Calculated properties

Crystal; Symmetry; Theory; Result; measured
wurtzite CdSe; P63mc; SCAN+rVV10; cell volume per atom 28.4 Å³ per atom; volume 28.05 Å³/atom (diffraction)
Ni3Ag7; C2/m; PET-OMat-S (machine-learned potential); "Voigt–Reuss–Hill shear modulus 31.83 GPa; Young's modulus (Voigt–Reuss–Hill average) 86.78 GPa; polycrystalline Poisson's ratio ν (Hill average) 0.363; aggregate compressional wave velocity V_P 3.867 km s⁻¹; transverse wave speed c_T in a polycrystalline solid 1.793 km s⁻¹; Debye temperature from elastic constants 240.5 K"; -
AlAuAg2Sc4; R-3m; DFT (PBEsol); K_0 95 GPa; -
C38H22; P21/c; PET-OMat-S+D3(BJ) (machine-learned potential); cell volume per atom 10.5 Å³ per atom; volume 10.64 Å³/atom (173 K, diffraction)